{"compound": "Mg2SiO4", "space_group": "P-3m1", "system": "-2.4% uniaxial strain along [1-100]", "method": "PBEsol", "static dielectric constant": 8, "experiment": "unstrained Mg2SiO4 (Pnma): static permittivity = 6.4 (ceramic, at 8 GHz)"}
{"compound": "BeMg3S2Se2", "space_group": "R3m, #160", "method": "PBEsol", "static dielectric constant": 8}
{"compound": "Na2LaBiTeS3", "space_group": "Pm, #6", "method": "PBEsol", "static dielectric constant": 25}
{"compound": "In2Al2P3As", "space_group": "R3m", "system": "+2% uniaxial strain along [0001], other dimensions held", "method": "PBEsol", "remark": "doubtful", "static dielectric constant": 13}
{"compound": "KCN", "space_group": "Pmmn, #59", "method": "r2SCAN+D3(BJ)", "static dielectric constant": 4, "experiment": "KCN (Fm-3m): static permittivity = 6.15 (298 K, at 2 MHz)"}
{"compound": "Ba2ScAsO6", "space_group": "Fm-3m, #225", "method": "PBEsol", "static dielectric constant": 24}
{"compound": "ScSb2O4Cl", "space_group": "P4/mmm, #123", "method": "PBEsol", "static dielectric constant": 32}
{"compound": "Be2Cd3STe4", "space_group": "Imm2, #44", "system": "P = 8 GPa", "method": "r2SCAN", "static dielectric constant": 10}
{"compound": "KC4N3", "space_group": "P-1, #2", "method": "PBEsol", "static dielectric constant": 4}
{"compound": "CsAlBiH", "space_group": "P3m1, #156", "method": "PBEsol", "remark": "doubtful", "static dielectric constant": 13}
{"compound": "2H delafossite AgAlO2", "system": "(11-20) plane strained biaxially by -1.5%", "method": "GAM", "static dielectric constant": 11}
{"compound": "K2PbSnCl6", "space_group": "R3, #146", "method": "r2SCAN", "static dielectric constant": 16}
{"compound": "ordered InAl0.5Ga0.5S3", "space_group": "P1, #1", "system": "in the In2AlGaSe6 lattice", "method": "r2SCAN", "static dielectric constant": 9}
{"compound": "SrHfO3", "space_group": "R-3, #148", "method": "r2SCAN", "static dielectric constant": 12, "experiment": "SrHfO3 (orthorhombic perovskite, Pnma): static permittivity = 26.2 (300 K, parallel-plate capacitance)"}
{"compound": "ordered ZnSn0.5Ge0.5P2", "space_group": "I-4, #82", "method": "r2SCAN+D3(BJ)", "static dielectric constant": 12}
{"compound": "AuBiO2", "space_group": "C2/m", "method": "r2SCAN", "static dielectric constant": 25}